| crystal | space group | system | functional | remark | result | experimental value |
|---|---|---|---|---|---|---|
| cubic perovskite calcium metastannate | - | - | GW (G0W0@PBEsol) | - | calculated band gap 2.96 eV | CaSnO3 (perovskite, Pnma): optical gap 4.44 eV |
| Sn2ScTaO6 | Pmm2 | - | rev-vdW-DF2 | - | formation energy -2.51 eV/atom | - |
| NbMo3N4 | P63mc | at 5 GPa | PET-OMAD-S (machine-learned potential) | - | volume 9.9 Å³/atom | - |
| YNiO₃ (yttrium nickelate) | R3c, rhombohedral | in the unit cell of BiNiO₃ | LDA | - | calculated band gap 0.00 eV | - |
| BaTiO3 | Amm2 | - | GW (G0W0@PBE) | - | calculated smallest direct gap 4.036 eV | BaTiO3 (P4mm): smallest direct gap 3.05 eV (298 K, optical absorption) |
| PtSb2 | P-3m1 | - | PBE+D3(BJ) | - | calculated band gap 0.00 eV | PtSb2 (Pa-3): band gap 0.1 eV (indirect, approximate, optical absorption) |
| SiC (carborundum) | Cm, monoclinic | - | GFN1-xTB (tight binding) | - | calculated band gap 1.33 eV | SiC (6H, P63mc): band gap 3.02 eV (298 K) |
| Nd2Co3Sb4 | Ibam | - | PBE | - | volume 21.6 Å³/atom | - |
| W3ReSe8 | P-6m2 | at 3 GPa | PBE+D3(BJ) | doubtful: the average over energy may be far from the value at the Fermi level itself, and can even change the other way | density of states within about 0.4 eV of the Fermi level 0.243 states/eV per atom | - |
| Al₂O₃ (aluminum(III) oxide) | R3̄, rhombohedral | ε_biax = -4.5% in the (0001) plane | PBE | without LO-TO splitting | highest zone-center phonon frequency 784 cm-1 | unstrained Al2O3 (corundum, R-3c): highest zone-centre phonon 751 cm⁻¹ (ceramic, Raman backscattering) |
| Zn₅S₃Se₂ | R3m, rhombohedral | uniaxial strain ∥ [11̄00]: -1.2% | LDA | - | volume 19.8 Å³/atom | - |
| WS2 | - | sheet, +4.5% uniaxial strain along a shortest lattice vector | LDA | - | electron affinity 4.38 eV | - |